Calculated properties

[DFT (r2SCAN)] UNiSb (space group P63/mmc): net magnetic moment = 0.99 μB/atom
[DFT (LDA)] In2Sn3S3Te3 (space group R3m) (remark: doubtful: it includes the strain energy of another functional's geometry): formation energy = -0.35 eV/atom
[DFT (r2SCAN)] orthorhombic MoCr₂Ge (space group #40), -1% biaxial strain in the (010) plane: lattice constant a = 4.612 Å, lattice constant b = 6.712 Å, lattice constant c = 6.604 Å, density = 8.857 g/cm³, mean distance to the nearest neighbour = 2.386 Å, shortest distance from Mo to its first shell of neighbours = 2.337 Å
[DFT-PBEsol] trigonal Na₂IrF₆ (space group #162), at 5 GPa: volume = 12.3 Å³/atom
[DFT (r2SCAN)] In3GaN3Sb (space group Amm2): calculated band gap = 0.00 eV
[HSE06+D3] C6H14Fe2N4O4Te2 (space group P-1): volume = 12.0 Å³/atom
[HSE06+BSE] tetragonal CFN (space group #107): binding energy of the lowest direct exciton = 4.177 eV, energy of the lowest bright exciton = 4.431 eV, refractive index at 589 nm with excitons = 1.510
[DFT (r2SCAN)] tetragonal CsLaGe₂O₆ (space group #123): density = 7.115 g/cm³, mean distance to the nearest neighbour = 2.100 Å, lattice constant a = 3.937 Å, lattice constant c = 7.726 Å, mean distance from the Ge site to its 6 nearest neighbours = 1.968 Å
[PET-OMat-S (machine-learned potential)] tetragonal TaNb₅W₄Al₂ (space group #107): shear modulus (Hill average) = 66.49 GPa, Young's modulus (Hill average) = 178.8 GPa, elastic constant C11 = 300.6 GPa, elastic constant C12 = 139.1 GPa, elastic constant C13 = 143.1 GPa, elastic constant C33 = 273.9 GPa
[DFT (LDA)] L21 Ni₂CuSn, -3% biaxial strain in the (111) plane: volume = 12.1 Å³/atom; vs experiment: unstrained Ni2CuSn (Fm-3m): volume 13.05 Å³/atom (diffraction)
[hybrid DFT (HSE06)] Hf6NO (space group R-3): density of states within about 0.2 eV of the Fermi level = 0.289 states/eV per atom
[hybrid DFT (HSE06)] LaZrNbO6 (space group P-31c): calculated smallest direct gap = 5.471 eV, shear modulus (Hill average) = 58.60 GPa, Young's modulus (Hill average) = 154.7 GPa, elastic constant C11 = 281.1 GPa, elastic constant C12 = 142.1 GPa, elastic constant C13 = 93.21 GPa
[DFT (r2SCAN)] rhombohedral GeSi₁₂C (space group #160), +0.5% biaxial strain in the (0001) plane: calculated band gap = 0.00 eV
[LDA+SOC] rhombohedral Ag₂Te₃ (space group #166): density of states within about 0.2 eV of the Fermi level = 0.591 states/eV per atom
[DFT-PBEsol] tetragonal InAl₄As₄Sb (space group #119), +1.6% biaxial strain in the (001) plane: mean electron effective mass = 0.09 m_e
[PET-OMat-S (machine-learned potential)] tetragonal CrNi₄Au₃ (space group #139): lowest optical phonon at the zone centre (negative if imaginary) = 78.20 cm⁻¹
[r2SCAN+SOC] orthorhombic Ag₈In₂SnPbSb₄ (space group #65): volume = 23.3 Å³/atom
[PET-OMat-S+D3(BJ) (machine-learned potential)] trigonal TiSnS₂Se₂ (space group #164): formation energy = -0.82 eV/atom
[LDA (VWN)] tetragonal Ba₂AgPd₃Al₄ (space group #115): calculated band gap = 0.00 eV
[DFT (r2SCAN)] Pd5Cd (space group C2/m): calculated band gap = 0.00 eV
[DFT (r2SCAN)] monoclinic Cd₃ZnHg₂O₆ (space group #15): energy relative to the C2/m order with 67% unlike pairs = 1.538 meV/atom
[HSE12s] monoclinic Pd₃Se₄ (space group #12): calculated band gap = 0.00 eV
[DFT (r2SCAN)] tetragonal Tl₂TeO₂F₄ (space group #87): volume = 18.4 Å³/atom
[HSE06+D3] tetragonal Bi₃S₃O₂ (space group #139), at 3 GPa: change in volume = -3.841 %